{"formula": "Al₄Se₄BrClI₂", "sg": "P1", "xc": "PBEsol+D3(BJ)", "remark": "doubtful", "CBM effective mass [m_0]": 0.44}
{"formula": "C7H8S", "sg": "P21", "case": "at 2 GPa", "xc": "SCC-DFTB+LJ (tight binding)", "remark": "doubtful", "CBM effective mass [m_0]": 6.12}
{"formula": "C30H18", "sg": "P21/c", "case": "at 6 GPa", "xc": "r2SCAN+D3(BJ)", "CBM effective mass [m_0]": 1.33}
{"formula": "Rb2Sn2SbBi", "sg": "P3m1", "xc": "DFT (r2SCAN)", "remark": "doubtful: the gap is so narrow that the bands may be inverted", "CBM effective mass [m_0]": 0.17}
{"formula": "HgMg₅S₄Se₂", "sg": "P3m1", "case": "-4.5% equibiaxial strain in (11-20), other strain components zero", "xc": "DFT (r2SCAN)", "CBM effective mass [m_0]": 0.28}
{"formula": "ordered Hf₀.₁₂₅Ti₀.₈₇₅O₂", "sg": "P1", "case": "+1% [001] uniaxial strain", "xc": "GFN1-xTB (tight binding)", "remark": "doubtful", "CBM effective mass [m_0]": 3.40}
{"formula": "NaHCl₂", "sg": "Pnnm", "case": "+1.5% [010] uniaxial strain", "xc": "hybrid DFT (HSE06)", "CBM effective mass [m_0]": 0.42}
{"formula": "Zn₄MgSTe₄", "sg": "I-4m2", "case": "+4.5% [110] uniaxial strain", "xc": "DFT (r2SCAN)", "CBM effective mass [m_0]": 0.15}
{"formula": "ordered Cd₀.₅Zn₀.₅Te", "sg": "Pna2₁", "xc": "BLYP+D3(BJ)", "CBM effective mass [m_0]": 0.07}
{"formula": "AlAsSSe₃", "sg": "P1", "xc": "DFT (r2SCAN)", "CBM effective mass [m_0]": 0.62}
{"formula": "InGa2Se3", "sg": "C2/m", "xc": "r2SCAN+D3(BJ)", "CBM effective mass [m_0]": 0.24}
{"formula": "TlSbF4", "sg": "C2", "xc": "mBJ", "CBM effective mass [m_0]": 1.11}
{"formula": "GaAlAu₂Ti₂", "sg": "P-4m2", "xc": "DFT (r2SCAN)", "remark": "doubtful", "CBM effective mass [m_0]": 0.78}
{"formula": "RbAg2AuS2", "sg": "C2/c", "xc": "DFT (r2SCAN)", "CBM effective mass [m_0]": 0.43}
{"formula": "AlKO₂", "sg": "Pbca", "case": "(001) biaxial strain, ε = +0.8%", "xc": "r2SCAN+rVV10", "CBM effective mass [m_0]": 0.43}
{"formula": "Ag₂O₃", "sg": "Fdd2", "case": "(100) biaxial strain, ε = -2%", "xc": "DFT (r2SCAN)", "CBM effective mass [m_0]": 0.88}
{"formula": "SrCaFeH6", "sg": "F-43m", "xc": "DFT (LDA)", "CBM effective mass [m_0]": 1.00}
{"formula": "Zr₃Ca₄O₁₀", "sg": "I4/mmm", "case": "6 GPa", "xc": "DFT-PBEsol", "CBM effective mass [m_0]": 0.51}
{"formula": "Cd3HgS4", "sg": "Amm2", "xc": "AM05", "CBM effective mass [m_0]": 0.10}
{"formula": "paratellurite (TeO₂)", "case": "(001) biaxial strain, ε = +1%", "xc": "DFT-PBEsol", "CBM effective mass [m_0]": 0.83}
{"formula": "MgCu2SiSe4", "sg": "Pmn21", "case": "+3% biaxial strain in the (010) plane", "xc": "DFT-PBEsol", "CBM effective mass [m_0]": 0.11}
{"formula": "PbCaTeO₆", "sg": "P312", "xc": "DFT (LDA)", "CBM effective mass [m_0]": 0.38}
{"formula": "Ti₂Sr₃O₇", "sg": "Imm2", "case": "cell parameters taken from Ca₃Ti₂O₇", "xc": "DFT-PBEsol", "remark": "doubtful", "CBM effective mass [m_0]": 0.56}
{"formula": "NaMgSb", "sg": "P4/nmm", "case": "+2% uniaxial strain along [110], other dimensions held", "xc": "DFT-PBEsol", "CBM effective mass [m_0]": 0.39}
{"formula": "C₆H₁₂N₂O₈", "sg": "P-1", "case": "4 GPa", "xc": "rVV10", "remark": "doubtful", "CBM effective mass [m_0]": 4.27}
{"formula": "dimorphite (As4S3)", "sg": "Pnma", "case": "at 0.5 GPa", "xc": "N12", "CBM effective mass [m_0]": 1.03}
{"formula": "Bi₂O₂Se", "sg": "I4/mmm", "case": "shear strain of +2.25% between the [001] and [100] directions", "xc": "DFT (r2SCAN)", "CBM effective mass [m_0]": 0.19, "experiment": "unstrained Bi2O2Se (tetragonal anti-ThCr2Si2 type, I4/mmm): electron mass = 0.17 m_e (single crystal, in the basal plane, Shubnikov-de Haas)"}
{"formula": "Al₂NP", "sg": "Cm", "xc": "optB88-vdW", "CBM effective mass [m_0]": 0.29}
{"formula": "Ga2Te2ClBr", "sg": "Cm", "xc": "r2SCAN+rVV10+SOC", "CBM effective mass [m_0]": 0.33}
{"formula": "1T-PtS₂", "case": "shear strain of +2.25% between the [11-20] and [0001] directions", "xc": "optB86b-vdW", "remark": "doubtful", "CBM effective mass [m_0]": 0.29}
{"formula": "MoKCs₂Br₆", "sg": "Fm-3m", "xc": "DFT-PBEsol", "CBM effective mass [m_0]": 1.53}
{"formula": "ordered In₀.₄Ga₀.₆P", "sg": "Imm2", "case": "(100) biaxial strain, ε = -1.6%", "xc": "hybrid DFT (HSE06)", "CBM effective mass [m_0]": 0.36}